Calculated properties

B2 C1 Nb1 Ni2 (I4/mmm, no. 139) | PBE | magnetization M: 0.00 μB/atom
L21 DyAu2In | PBE | bulk modulus B_0: 92 GPa
K2 O7 Sr1 Ta2 (I4/mmm, no. 139) | PBE | crystallographic density D_x: 5.99 g/cm3 | signed distance to the hull of all other phases (positive above): -53 meV per atom | cohesive energy (E_coh): 6.20 eV/atom
Ba2 Li1 Na1 P2 (Ibam, no. 72) | HSEsol | magnetization M: 0.00 μB/atom
B1 Na1 S4 Ta3 (Pm, no. 6), treated as non-magnetic | r2SCAN | formation energy from the elements: -1.23 eV/atom
Al3 La1 Ni2 (Cmcm, no. 63) | r2SCAN | volume: 16.8 A^3/atom; vs expt.: volume = 17.06 Å³/atom (diffraction)
Li2 Mn2 O1 Se2 (I4/mmm, no. 139) | r2SCAN+rVV10 | largest site-resolved magnetic moment: 3.94 μ_B | magnetic polarization J: 0.00 T | magnetic energy difference ΔE = E_other − E_FM (lowest-energy other order): -163.9 meV per magnetic atom
Au4 Cs2 P1 Sb1 (I-4m2, no. 119) | HSE06 | volume: 38.8 A^3/atom
LuCoSi2 (Cmcm) | r2SCAN | magnetization M: 0.00 μB/atom
Cd1 Cl6 Cr1 Cs2 (I4/mmm, no. 139) | r2SCAN+U+rVV10 | calculated VBM–CBM gap: 0.80 eV
F1 Ga1 O1 (Pmmn, no. 59) | GW (G0W0@r2SCAN) | calculated VBM–CBM gap: 6.17 eV
CoMoCl6 (C2) | r2SCAN+U | crystallographic density D_x: 2.99 g/cm3 | signed distance to the hull of all other phases (positive above): 3 meV per atom
As1 Li2 Na1 (P6_3/mmc, no. 194) | PBE | magnetization M: 0.00 μB/atom
Nb6O13 (C2/m) | r2SCAN | magnetic polarization J: 0.00 T | absolute DOS spin polarization at E_F: 0.0 %
Mo1 O6 W1 (P-1, no. 2) | r2SCAN+U | crystallographic density D_x: 5.84 g/cm3 | signed distance to the hull of all other phases (positive above): 7 meV per atom
Bi2 Na2 Si3 Sr8 (R-3m, no. 166) | r2SCAN | volume: 38.0 A^3/atom
Al1 Cr1 La1 S4 (I4/mcm, no. 140) | r2SCAN+rVV10 | largest site-resolved magnetic moment: 3.40 μ_B | magnetic polarization J: 0.00 T | magnetic energy difference ΔE = E_other − E_FM (lowest-energy other order): -13 meV per magnetic atom
B7 Mg1 (Imma, no. 74) | r2SCAN | crystallographic density D_x: 2.64 g/cm3 | signed distance to the hull of all other phases (positive above): -30 meV per atom | cohesive energy (E_coh): 5.79 eV/atom; vs expt.: density = 2.59 g/cm³ (MgAlB14 type, powder)
Ag1 As2 Br1 P2 (P-1, no. 2) | r2SCAN | formation energy from the elements: -0.14 eV/atom
Bi1 I1 O3 Ra2 (P2_1, no. 4) | r2SCAN+rVV10 | formation energy from the elements: -2.22 eV/atom
Mn2 O3 (C2/m, no. 12) | r2SCAN+rVV10 | formation energy from the elements: -1.93 eV/atom; vs expt.: Mn2 O3 (Sc2O3 type, Ia-3): formation enthalpy = -957 kJ/mol (298 K)
geikielite (MgTiO3) (R-3) | HSE06 | calculated VBM–CBM gap: 5.38 eV; vs expt.: band gap = 3.7 eV (geikielite)
Ag2 Cd4 Pt1 Rh1 (P4mm, no. 99) | r2SCAN+rVV10 | volume: 17.4 A^3/atom
cubic antiperovskite Ni3ZnN | PBE | magnetization M: 0.00 μB/atom